First-principles data

According to PBEsol, Ni2Cu (P2/m) has a lattice constant a of 4.289 Å, a lattice constant b of 2.464 Å, a lattice constant c of 6.051 Å, a density of 9.398 g/cm³, a mean distance to the nearest neighbour of 2.446 Å and a β of the conventional cell of 90.24 °.
At the r2SCAN level, Y6OsO12 (R-3) shows a density of states within about 0.4 eV of the Fermi level of 0.192 states/eV per atom, a spin polarisation near the Fermi level of 99.88 % and a largest spin moment on one atom of 1.479 μB.
According to PBEsol, ZrMoSn2S8 (C2/m) (+2.4% uniaxial strain along [100]) has a volume of 23 Å³ per atom.
According to HISS, Y2NiZn (P4/mmm) has an elastic constant C13 of 49.99 GPa, an elastic constant C33 of 113.8 GPa, an elastic constant C44 of 27.38 GPa, a Poisson's ratio (Hill average) of 0.306, a longitudinal speed of sound in a polycrystal of 4.451 km/s and a transverse speed of sound in a polycrystal of 2.355 km/s.
At the r2SCAN+D3(BJ) level, C8H12O4 (P-1) (at 6 GPa) shows a longest distance from O to its first shell of neighbours of 1.216 Å and a change in volume of -16.82 %.
At the MACE-MPA-0 (machine-learned potential) level, CrFe3 (P63/mmc) shows an elastic constant C44 of 32.27 GPa, a Poisson's ratio (Hill average) of 0.259, a longitudinal speed of sound in a polycrystal of 4.474 km/s, a transverse speed of sound in a polycrystal of 2.552 km/s and an elastic Debye temperature of 381.3 K.
According to PBEsol, Cd5Mg3S7Te (Cm) has a mean electron mass of 0.17 electron masses.
At the PET-MAD-S 1.6 (machine-learned potential) level, Rb2SeI6 (Fm-3m) shows a volume of 42 Å³ per atom.
At the PET-MAD-S 1.6+D3(BJ) (machine-learned potential) level, Rb3KCu2As2 (Pm) shows an energy of formation of -0.4 eV per atom.
At the MACE-MPA-0 (machine-learned potential) level, BeHgCdS3 (Imm2) (remark: without LO-TO splitting) shows a top optical phonon of 476 cm⁻¹.
According to r2SCAN, Al2SSe2 (I4_1md) (-1.2% uniaxial strain along [110]) has a hole mass (harmonic mean over directions) of 0.556 m_e, an energy relative to the unstrained cell of 0.175 meV/atom and a uniaxial stress, positive in tension of -0.156 GPa.
At the PET-OMAD-S (machine-learned potential) level, Hg2STe (R3m) shows a lowest optical phonon at the zone centre (negative if imaginary) of 15.02 cm⁻¹.
At the rVV10 level, C7H7BrN2S (P-1) (at 2 GPa) shows a volume of 10 Å³ per atom. Measurements on C7H7BrN2S (P-1) at ambient pressure find a volume of 11.90 Å³/atom (100 K, diffraction).
According to LAK, ZrW2AlC4 (C2/m) has a density of states within about 0.2 eV of the Fermi level of 0.286 states/eV per atom.
At the HISS level, Ag2CuIn2 (I4/mmm) (remark: without LO-TO splitting) shows a top optical phonon of 164 cm⁻¹.
At the r2SCAN+rVV10 level, FeCoB2 (Amm2) (remark: doubtful) shows a density of states within about 0.2 eV of the Fermi level of 0.423 states/eV per atom, a mean Fermi velocity of 2.201 10⁵ m/s, a spin polarisation near the Fermi level of 27.19 % and a largest spin moment on one atom of 1.311 μB.
At the HSE06 level, Ca2RhO4 (I4/mmm) shows a theoretical band gap of 0.0 eV.
At the PBEsol level, HgCd3S4 (R3m) shows an elastic constant C13 of 44.12 GPa, an elastic constant C33 of 95.03 GPa, an elastic constant C44 of 14.75 GPa, a Poisson's ratio (Hill average) of 0.372, a longitudinal speed of sound in a polycrystal of 3.900 km/s and a transverse speed of sound in a polycrystal of 1.758 km/s.
According to rev-vdW-DF2, InB3N2As2 (Pmm2) (remark: doubtful: the gap is so narrow that the bands may be inverted) has a mean electron mass of 0.08 electron masses.
According to PBEsol, Be8CoIrAl2 (P-4m2) (+0.5% uniaxial strain along [100]) has a theoretical band gap of 0.4 eV.
According to PBEsol, AuGaClBr3 (P1) has a volume of 34 Å³ per atom.
According to MACE-MPA-0 (machine-learned potential), LaTa2Si2C (P4/mmm) (remark: without LO-TO splitting) has a top optical phonon of 470 cm⁻¹.
At the PBEsol level, Na2CdGeO4 (I-4) shows a volume of 15 Å³ per atom.
At the r2SCAN+rVV10 level, W4Ta3ReSn4 (Amm2) shows a volume of 19 Å³ per atom.